[HSE] BaSnO3 in R-3c, on the lattice of PbSnO3: theoretical band gap = 3.19 eV; vs observed: unstrained BaSnO3 (perovskite, Pm-3m): band gap 3.1 eV
[HSE] pyrite-type ruthenium disulfide, at a pressure of 9 GPa: theoretical band gap = 1.74 eV; vs observed: RuS2 (Pa-3) at ambient pressure: band gap 1.4 eV
[HSE] Rb4HClBr2 in P2/m: theoretical band gap = 4.48 eV
[HSE] Ga3AlAs2Sb2 in Pmm2: theoretical band gap = 0.79 eV
[HSE12s] Hf3Pd in P4/mmm: theoretical band gap = 0.00 eV
[PBEsol+SOC] MoPt2Ni in P4/mmm: theoretical band gap = 0.00 eV
[GAM] BaSrAsBr in R3m: theoretical band gap = 1.31 eV
[GW (G₀W₀@r2SCAN)] AlBiO3 in C2/m: theoretical band gap = 4.10 eV
[optB88-vdW] HfYB4 in Pmmm: theoretical band gap = 0.00 eV
[ωB97X] SrGaPO in P3m1, on the lattice of BaGaPO: theoretical band gap = 6.60 eV
[B3LYP] SrSnTeO6 in P312: theoretical band gap = 4.82 eV
[HSE] V2AlC MAX phase in P63/mmc, -3% uniaxial strain along [11-20], other dimensions held: theoretical band gap = 0.00 eV; vs observed: unstrained V2AlC (MAX phase, P63/mmc): band gap 0 eV (a metal, no gap)
[GW (G₀W₀@r2SCAN)] 3R-YCuO2: theoretical band gap = 3.62 eV; vs observed: YCuO2 (phase not stated): optical gap 3.5 eV
[LDA] BaNb2O6 (barium metaniobate) in C2/m: theoretical band gap = 3.31 eV; vs observed: BaNb2O6 (C2221): band gap 3.77 eV (powder, diffuse reflectance)
[GGA-PBEsol] PtAu in Pmmn: theoretical band gap = 0.00 eV; vs observed: Au0.5Pt0.5 (alloy): band gap 0 eV (metallic, no gap)
[mBJ] Ag3SO4F in P-43m: theoretical band gap = 3.20 eV
[r²SCAN] CaPtGaAl2 in I4mm: theoretical band gap = 0.00 eV
[vdW-DF3-opt1] MoGeSi in P-62m: theoretical band gap = 0.00 eV
[M06-SX] ScBiO4 in C2/c: theoretical band gap = 3.12 eV
[MS0] ScGaAl2N4 in P4mm, at a pressure of 6 GPa: theoretical band gap = 1.34 eV
[r2SCAN+D3(BJ)] AgCd2InSe2S2 in Fmm2: theoretical band gap = 0.91 eV
[HSE] base-centered orthorhombic (BCO) NiTi, ε_biax = -1% in the (001) plane: theoretical band gap = 0.00 eV; vs observed: unstrained NiTi (austenite, Pm-3m): band gap 0 eV (metallic, no gap)
[DD-RSH-CAM] Al5P3As2 in C2: theoretical band gap = 2.29 eV
[B3PW91] chalcopyrite zinc silicon arsenide in I-42d, at a pressure of 2 GPa: theoretical band gap = 2.19 eV; vs observed: ZnSiAs2 (chalcopyrite, I-42d) at ambient pressure: band gap 1.7 eV (300 K, direct)
[r2SCAN+rVV10] TaIr3 in P6_3/mmc: theoretical band gap = 0.00 eV
[HSE] KBiTe2 in R3m: theoretical band gap = 1.49 eV
[HSE] Sc2SiTe in R-3m, +2% biaxial strain in (10-10), no Poisson relaxation: theoretical band gap = 0.00 eV
[DD-r2SCANH] GeSiN2O in Cm: theoretical band gap = 6.76 eV
[r²SCAN] CSi4 in R-3m: theoretical band gap = 0.00 eV; vs observed: Si0.8C0.2 (alloy, amorphous): band gap 2.0 eV (film, plasma-deposited from SiH4 and C2H4)
[r²SCAN] PoTeSe4 in C2: theoretical band gap = 0.78 eV
[SOGGA] CsLuInF7 in Amm2: theoretical band gap = 4.25 eV
[HSE] Pt2Si in Fm-3m: theoretical band gap = 0.00 eV